{"formula": "VSnO4", "sg": "I41md", "case": "(110) surface, 13.9 Å film", "xc": "r2SCAN+D3(BJ)-ATM", "calculated band-gap energy [eV]": 0.00}
{"formula": "PbSe", "sg": "P63/mmc", "xc": "optPBE-vdW", "remark": "doubtful: the gap is so narrow that the bands may be crossed or inverted", "calculated band-gap energy [eV]": 0.11, "expt.": "PbSe (cubic, Fm-3m): band gap 0.27 eV (300 K)"}
{"formula": "ordered In0.5Al0.5P0.5As0.5", "sg": "Pmm2", "case": "(100)-oriented surface, 10.2 Å thick", "xc": "TASK", "calculated band-gap energy [eV]": 1.78}
{"formula": "ScIrGa", "sg": "Pnma", "case": "(001)-oriented surface, 3.7 Å thick", "xc": "PBEsol", "calculated band-gap energy [eV]": 0.00}
{"formula": "Pd3CuIn2", "sg": "P4/mmm", "case": "(101)-oriented surface, 9.2 Å thick", "xc": "HSE06", "calculated band-gap energy [eV]": 0.00}
{"formula": "Mg2Ga2Te2Se3", "sg": "C2/m", "xc": "r2SCAN+D3(BJ)", "calculated band-gap energy [eV]": 0.00}
{"formula": "WPtAg", "sg": "P4/nmm", "xc": "r²SCAN", "calculated band-gap energy [eV]": 0.00}
{"formula": "Mg5Zr4", "case": "(101) thin film, approximately 8 Å in thickness, {103}-oriented in the parent tetragonal frame, zinc in place of the outermost magnesium", "xc": "HSE06", "calculated band-gap energy [eV]": 0.00}
{"formula": "Ga8As5N3", "sg": "I4/mmm", "xc": "HSE06", "calculated band-gap energy [eV]": 0.00}
{"formula": "RbAgZnS2", "sg": "Cmme", "xc": "r2SCANh", "calculated band-gap energy [eV]": 2.92, "expt.": "RbAgZnS2 (alloy, I4/mmm): band gap 2.05 eV (UV-vis diffuse reflectance)"}
{"formula": "Y4N2STe2", "sg": "C2/m", "xc": "DD-r2SCANH", "calculated band-gap energy [eV]": 1.82}
{"formula": "Ba5Ca", "case": "(10-10) thin film, thickness ≈ 13 Å, indexed as {11-20} in the underlying hexagonal cell, La substituted for the outermost Ba", "xc": "r²SCAN", "calculated band-gap energy [eV]": 0.00}